## MgI2, sheet, two layers, turned 180°, I over I
PBE+D3(BJ) results
a-axis lattice constant: 4.121 angstrom
average nearest-neighbor distance ⟨dNN⟩: 2.914 angstrom
thickness excluding van der Waals radii: 10.88 angstrom
vertical separation of the two layer centers: 7.518 angstrom

## α-cobalt [P6₃/mmc]
PBE results
net magnetization: 1.59 μB per atom
experiment: saturation moment per atom = 1.71 μB

## Pb2Sn2TeSSe2 [P4/mmm], 3 + 3 superlattice
HSE06 results
calculated electronic band gap: 0.00 eV

## Pb₂CSn [P6₃mc]
SevenNet-0 (machine-learned potential) results
formation energy from the elements: 0.86 eV per atom

## PdNiGe₂ [Pmc2₁]
PET-OMat-S (machine-learned potential) results
volume per atom: 15.1 Å3/atom

## BaSrMoWO₆ [P4/mmm], 2/2 superlattice
PET-OMat-S (machine-learned potential) results
elastic tensor component C44: 55.35 GPa

## CdBr2, sheet
HSE06 results
calculated electronic band gap: 4.52 eV

## BaNiPdAs₂ [P2₁/m], 1/1 superlattice
PBE results
volume per atom: 21.5 Å3/atom

## GeBrI, 2D form, two monolayers in the same orientation, iodine above germanium
LDA results
remark: doubtful
CBM depth below vacuum: 4.88 eV

## ordered Hf₀.₅Ti₀.₅C [P4/mmm]
r²SCAN+rVV10 results
remark: doubtful: it includes the strain energy of another functional's geometry
formation energy from the elements: -1.05 eV per atom

## SnSb2Te4, sheet, two layers, turned 180°, Te over Te
rev-vdW-DF2 results
ionisation energy: 5.01 eV

## ordered W₀.₂₅Mo₀.₇₅ [P4/mmm]
PBE results
density of states N(E) averaged over approximately EF ± 0.4 eV: 0.595 states/eV per atom

## ordered Sn₀.₅Ge₀.₅ [R-3m]
r2SCAN results
formation energy from the elements: 0.13 eV per atom

## Mn₂CuCoGe₂ [P-6m2]
SCAN results
net magnetization: 1.29 μB per atom

## NbMoSe₂S₂ [P-6m2], 2/2 superlattice
WC results
remark: doubtful
density of states N(E) averaged over approximately EF ± 0.4 eV: 0.425 states/eV per atom

## CsRbSn₂Br₆ [P4/mmm], 1/1 superlattice
r2SCAN results
remark: doubtful: it includes the strain energy of another functional's geometry
formation energy from the elements: -1.44 eV per atom

## bismuth(III) telluride (Bi₂Te₃), 2D form, bilayer, 0° twist, Te over deeper-lying Te
rev-vdW-DF2 results
CBM depth below vacuum: 4.63 eV

## Ti2TaNbRu4 [P4/mmm], 1 + 1 superlattice
PBEsol results
mass per unit volume: 10.88 g/cm^3
average nearest-neighbor distance ⟨dNN⟩: 2.648 angstrom
a-axis lattice constant: 3.060 angstrom
c: 12.62 angstrom
average distance between Nb and its 14 nearest neighbours: 2.897 angstrom
average distance between Ta and its 14 nearest neighbours: 2.867 angstrom

## GeC, sheet
rev-vdW-DF2 results
formation energy from the elements: 0.92 eV per atom

## Al2Ga2P3As [Pm], 2 + 2 superlattice
mBJ results
hole effective mass (harmonic mean over directions): 0.311 m₀

## Zr₄C₂SeS [P-3m1], 2/2 superlattice
r2SCAN results
volume per atom: 16.0 Å3/atom

## molybdenum diselenide (MoSe₂), 2D form, parallel-stacked bilayer, Se on top of Se
rev-vdW-DF2 results
ionisation energy: 5.53 eV

## PdBr2 [C2/c]
PBE results
calculated electronic band gap: 0.40 eV

## titanium mononitride (TiN) [P6₃/mmc]
PET-OMat-S (machine-learned potential) results
volume per atom: 9.6 Å3/atom
experiment: TiN (Fm-3m): volume = 9.49 Å³/atom (diffraction)

## In₂Al₂P₂BiSb [Pm], 3/3 superlattice
PBEsol results
remark: doubtful: it includes the strain energy of another functional's geometry
formation energy from the elements: -0.04 eV per atom

## gallium(II) selenide (GaSe), 2D form, two monolayers stacked with a 180° twist, selenium above gallium
PBE+D3(BJ) results
CBM depth below vacuum: 3.97 eV

## BiSbSe2Te, sheet
PBE+D3(BJ) results
calculated Eg (direct): 1.226 eV

## AuAgInSn [P2/m], 2 + 2 superlattice
PBEsol results
mass per unit volume: 10.10 g/cm^3
average nearest-neighbor distance ⟨dNN⟩: 2.807 angstrom
a-axis lattice constant: 7.253 angstrom
unit-cell parameter b: 4.367 angstrom
c: 11.18 angstrom
conventional unit-cell parameter β: 90.22 °

## BiSbSe₃, 2D form, bilayer, 180° twist, Se above subsurface Se
HSE06 results
remark: doubtful
CBM depth below vacuum: 4.84 eV

## Sb₂SeTe₂, 2D form, two monolayers stacked with a 180° twist, selenium above antimony
HSE06 results
calculated electronic band gap: 0.61 eV

## CsAuO [Cmcm]
PBEsol results
calculated electronic band gap: 1.51 eV

## indium zinc sulfide (ZnIn₂S₄), 2D form
PBE+D3(BJ) results
formation energy from the elements: -0.59 eV per atom